Calculated properties

When K3MnS4 (space group I-43m) is calculated with r2SCAN, the V/N is 27.6 Å³ per atom. We ran r2SCAN on SrC2-II and found that its V/N is 19.3 Å³ per atom. When it is measured, the volume is 19.25 Å³/atom (diffraction).